## SbNO$_{2}$F$_{6}$ (space group Cmmm), under an applied pressure of 2 GPa
HSE06+D3 results
a: 6.798 Å
cell parameter along the c axis: 5.545 Å
density: 3.671 g/cm^3
mean nearest-neighbor separation: 1.659 Å
shortest bond length from Sb to its first coordination sphere: 1.882 Å
first-shell Sb bond distance (max.): 1.895 Å
experiment: SbNO2F6 (Cmmm): a = 6.812, b = 7.352, c = 5.566 Å (150 K, X-ray diffraction, on the paper's own axes)